Computed values

Formula  Space group  System  experiment  Theory  Result
Y<sub>5</sub>SiS<sub>4</sub>  I4/m, #87  -  -  DFT-r2SCAN  magnetic moment 0.00 Bohr magnetons per atom
ZrVN  P4/nmm, #129  -  -  DFT-r2SCAN  shear modulus G 145 GPa; Young modulus 360 GPa
(100) Tl<sub>2</sub>Se<sub>5</sub> surface  C2/m, #12  -  -  DFT-r2SCAN  surface energy γ 0.14 J m⁻²
Rb2AlF5  P4/mmm  -  -  r²SCAN, averaged at 300 K, over all directions  mean hole effective mass m<sub>h</sub>* 25.79 m0
SrBi<sub>3</sub>  Pm-3m, #221  -  -  DFT-r2SCAN  volume per atom 32.2 Å³ per atom
TiB  Pnma, #62  -  -  DFT-r2SCAN  ρ<sub>ph</sub>(300 K) along the best-conducting direction (r2SCAN, SOC-corrected where applicable) 9.64 micro-ohm cm; ρ<sub>ph</sub>(300 K) × density 72.3 μΩ cm g/cm³
Dy<sub>2</sub>O<sub>2</sub>S  P-3m1, #164  -  -  r²SCANh, of the electrons alone, at long wavelengths  n<sub>max</sub> − n<sub>min</sub> 0.006; optical refractive index 2.145
HfZr7  Immm  (101) surface  -  DFT-r2SCAN  surface energy γ 1.92 J m⁻²
Ta5B6  Cmmm  -  -  r²SCAN+rVV10  shear modulus G 233 GPa; Young modulus 558 GPa
BiInSe<sub>3</sub>  P2<sub>1</sub>/m, #11  -  -  r²SCAN+rVV10  largest eigenvalue of κ<sub>lat</sub> (r2SCAN, phonon BTE, T = 300 K) 1.40 W/(m K)
C40 NbSi2  P6222  -  volume = 14.60 Å³/atom (diffraction)  DFT-r2SCAN  volume per atom 14.6 Å³ per atom
LaRhO<sub>3</sub>  Pnma, #62  temperature: 300  thermal conductivity = 1.5 W/(m K) (GdFeO3 type, polycrystal, 300 K)  Boltzmann equation in PET-MAD, on a structure that the potential relaxed and DFT didn't  orientationally averaged κ<sub>ph</sub> at T = 300 K from the BTE with MLIP force constants 4.06 W/(m K); largest principal value of the lattice thermal conductivity tensor at 300 K (machine learning interatomic potential, phonon BTE) 4.38 W/(m K); LTC in the most thermally resistive direction at 300 K from the phonon Boltzmann equation with MLIP force constants 3.65 W/(m K); max-to-min anisotropy ratio of the phonon thermal conductivity at 300 K from BTE calculations with a machine-learned force field 1.20; isotopically pure mean κ<sub>L</sub> at 300 K (MLIP, BTE) 4.06 W/(m K); avg. phonon linewidth/frequency (300 K, BTE, ML potential) 3.19 %